Computed values

Ni3HfSi4 (Pm) by DFT (LDA) -> average DOS within approximately ±0.2 eV of the Fermi level 0.391 states/eV per atom
LiSrSeF (P4/nmm) by DD-PBE0 -> computed E_g^dir 4.782 eV
MoNb2TiO6 (R3), lattice parameters set to TiV2MoO6 values by PBEsol+DMFT -> computed E_gap 0.00 eV
MoSrF6 (R-3) by CHGNet 0.3.0 (machine-learned potential) -> minimum optical phonon frequency ω_min at the Γ point (imaginary modes negative) 26.39 cm⁻¹
NbO (Pm-3m) by LDA (VWN) -> computed E_gap 0.00 eV; vs experimental value: band gap = 0 eV (NaCl type, a metal, no gap)
MoHfCN (R3m) by LAK -> average DOS within approximately ±0.2 eV of the Fermi level 0.373 states/eV per atom, average v_F 5.371 10⁵ m/s
CdGa2SiAs4 (I-42m) by DFT (PBEsol) (remark: without LO-TO splitting) -> maximum zone-center phonon frequency (no LO-TO splitting) 385 cm⁻¹
CuCaF6 (C2/m) by MS-PBEl -> magnetization M 0.12 μB per atom
Zn4Ag4Li (I4/mmm) by DFT (r2SCAN) -> mean atomic volume 15.3 Å³ per atom
Bi2In3AgAu3 (C2221), lattice parameters set to Au3AgIn3Sb2 values by hybrid DFT (HSE06) -> average DOS within approximately ±0.4 eV of the Fermi level 0.300 states/eV per atom
ZnPb3SSe3 (Cm) by MACE-MPA-0 (machine-learned potential) -> minimum optical phonon frequency ω_min at the Γ point (imaginary modes negative) 32.30 cm⁻¹
Al4RhIr3 (P2/m) by LDA (VWN) -> average DOS within approximately ±0.2 eV of the Fermi level 0.510 states/eV per atom
NbTa4C5 (I4/m) by DFT (r2SCAN) -> crystallographic density D_x 13.07 g/cm³, average distance from each atom to its closest neighbor 2.223 Å, lattice parameter along the a axis 7.069 Å, c 4.457 Å, avg. NN distance at the Ta site (6 neighbors) 2.230 Å
C4H10Cl2N6O4Zn (P21/c), pressurized to 4 GPa by MACE-MPA-0 (machine-learned potential) -> mean atomic volume 9.7 Å³ per atom; vs experimental value: C4H10Cl2N6O4Zn (P21/c) at ambient pressure: volume = 10.23 Å³/atom (diffraction)
A15 W, -2% axial strain in the [111] direction by AM05 -> computed E_gap 0.00 eV; vs experimental value: unstrained W (β, Pm-3n): band gap = 0 eV (a metal, no gap)
Sn3GeO8 (Immm), -1.6% equibiaxial strain in (001) by DFT (r2SCAN) -> mean atomic volume 11.1 Å³ per atom